Computed values

formula & symmetry & case & experiment & method & remark & result \\
\hline
Fe2 Ni1 Pd1 & I4/mmm & point defect Al_Fe, site fraction 1/16 & - & DFT (PBEsol) & - & electronic density of states near the Fermi level (within about 0.4 eV) 0.740 states/eV per atom; spin polarization P close to the Fermi level -44.26 %; cell spin magnetic moment 47.76 μ_B; largest on-site spin moment 2.768 μ_B \\
Co2 La1 & P6/mmm & (11-20) slab, d_slab = 9.7 Å & - & AM05 & - & electronic density of states near the Fermi level (within about 0.2 eV) 1.360 states/eV per atom; spin polarization P close to the Fermi level -49.91 %; largest on-site spin moment 1.109 μ_B \\
Na2 Nb1 S4 V1 & P-6m2 & point defect Mo_V, site fraction 1/4 & - & DFT (r2SCAN) & - & lattice parameter a 3.381 Å; c-axis lattice parameter 14.00 Å; average distance from the dopant site to its 6 nearest neighbors 2.448 Å; ΔV_atom/V_atom 0.947 % \\
ZrCo5 & F-43m & neutral Co vacancy (16-fold site), 24-atom cell & - & DFT (r2SCAN) & - & mean outward displacement of first-shell atoms from the defect site 0.018 Å; largest displacement of a host atom 0.045 Å \\
ilmenite zinc metastannate & - & point defect Sc_Zn, site fraction 1/8 & - & r²SCAN+rVV10 & - & ΔE_sub -4.2 eV \\
Ge2 Ir1 La1 & Cmcm & - & - & hybrid DFT (HSE06) & - & calculated VBM–CBM gap 0.0 eV \\
Sc2 Zn1 Zr1 & P4/mmm & - & - & SevenNet-l3i5 (machine-learned potential) & - & volume per atom 22 A^3/atom \\
PtCu5 & P4/mmm & - & - & DFT (r2SCAN) & - & bulk modulus B0 138 GPa \\
Co2NiSi3 & P-3m1 & (11-20) surface, 7.8 Å film & - & r²SCAN+rVV10 & - & electronic density of states near the Fermi level (within about 0.2 eV) 0.628 states/eV per atom \\
Ag1 Cu1 Ge4 Hf2 & P-4m2 & - & - & DFT (r2SCAN) & - & calculated VBM–CBM gap 0.0 eV \\
Co4 Sb2 Sc1 & P4_2/mnm & (100) slab, d_slab = 7.3 Å & - & BEEF-vdW & - & electronic density of states near the Fermi level (within about 0.2 eV) 1.062 states/eV per atom; spin polarization P close to the Fermi level -68.49 %; largest on-site spin moment 1.750 μ_B \\
L10 NiPt & P4/mmm & Cd substituting for Pt, 25% Cd & - & DFT (r2SCAN) & doubtful & electronic density of states near the Fermi level (within about 0.4 eV) 0.962 states/eV per atom; spin polarization P close to the Fermi level -49.72 %; cell spin magnetic moment 3.217 μ_B; largest on-site spin moment 0.658 μ_B \\
Ni4 Y1 Zn8 & C2/m & point defect Pt_Ni, site fraction 1/8 & - & SevenNet-0 (machine-learned potential) & - & ΔE_sub -0.8 eV \\
Ge1 In2 La3 & P-3m1 & (10-10) slab, d_slab = 18.6 Å & - & DFT (r2SCAN) & - & electron work function 3.1 eV \\
Y3PtGa3Sn2 & P-62m & (10-10) surface, 12.5 Å film & - & DFT (r2SCAN) & - & average nearest-neighbour interatomic distance 2.787 Å; vertical distance between the film's topmost and bottommost nuclei 10.90 Å; shortest interatomic distance 2.582 Å \\
Ag1 In2 Sb1 Te2 & Cmc2_1 & (010) slab, d_slab = 11.8 Å & - & DFT (PBEsol) & - & VBM depth below vacuum 4.8 eV \\
Ge2 Pt1 Zr2 & P4/mbm & point defect Pt_Ge^0, 30-site supercell, all Δμ = 0 relative to the elemental phases & - & DFT (PBEsol) & - & E_form -0.3 eV \\
Ag1 Ba2 Li1 Pd2 Zn2 & Pm & - & - & PET-OMat-S (machine-learned potential) & - & volume per atom 25 A^3/atom \\
Ba2Cu4Zn5 & C2/m & - & - & DFT (PBEsol) & - & electronic density of states near the Fermi level (within about 0.4 eV) 0.455 states/eV per atom \\
Co1 Cu2 Ni3 & P-3m1 & (0001) slab, d_slab = 6.1 Å & - & DFT (PBEsol) & - & surface energy γ 2.5 J/m² \\
C5 Si4 Ti1 & Cm & point defect C_Si^0 (site 4 of 4), 30-atom simulation cell & - & DFT (LDA) & - & calculated largest energy gap near the Fermi level 1.240 eV; calculated energy gap between occupied and unoccupied states 1.240 eV \\
Pd5Sn & R32 & - & - & SevenNet-l3i5 (machine-learned potential) & - & volume per atom 16 A^3/atom \\
gallium monochloride & C2/m & sheet, 4 layers thick & - & r²SCAN+D3(BJ) & - & conduction band minimum below the vacuum level 4.0 eV \\
In3 S4 & P-1 & point defect P_S (5-fold site), site fraction 1/20 & - & PET-OMat-S (machine-learned potential) & - & ΔE_sub 0.7 eV \\
Au1 Fe1 La3 & C2/m & - & - & HISS & - & magnetization M 0.5 μB per atom \\
germanium(IV) sulfide & P4_2/nmc & point defect Pt_Ge, site fraction 1/8 & - & rev-vdW-DF2 & - & reflectance at 589 nm 27.33 %; RI at 589 nm 2.878; extinction coefficient κ (λ = 589 nm) 0.896; RI at 193 nm 1.922 \\
Cr1 N4 Ti2 Zr1 & R3m & point defect C_N (next to 3 Cr and 3 Ti), site fraction 1/16 & - & DFT (PBEsol) & - & ΔE_sub 1.6 eV \\
ordered Ga0.4Al0.6N & I4/mmm & point defect Zn_Al (site 1 of 2), site fraction 1/15 & Ga0.4Al0.6N (alloy, wurtzite, P63mc): band gap 4.72 eV (film, 295 K, optical transmission) & DD-RSH-CAM & - & calculated largest energy gap near the Fermi level 3.364 eV; calculated energy gap between occupied and unoccupied states 0.000 eV \\
F4 K2 O2 Ru1 & C2/m & point defect H_i^0, 36-site supercell, all Δμ = 0 relative to the elemental phases & - & DFT (PBEsol) & - & E_form -1.0 eV \\
In1 Mg5 Pt6 & Immm & (001) slab, d_slab = 12.5 Å & - & SevenNet-l3i5 (machine-learned potential) & - & surface energy γ 1.2 J/m² \\
Hf2 Ni9 Sn1 & P4/mmm & - & - & DFT (PBEsol) & - & lattice parameter a 3.681 Å; c-axis lattice parameter 11.01 Å \\
C2 N4 Nb1 Ti5 & P3m1 & point defect v_C^0 (site 2 of 2), 48-atom simulation cell & - & hybrid DFT (HSE06) & doubtful: the cells may differ in a second way, such as a distortion that only some of them made, so their differences needn't come from the stated change & electronic density of states near the Fermi level (within about 0.4 eV) 0.280 states/eV per atom \\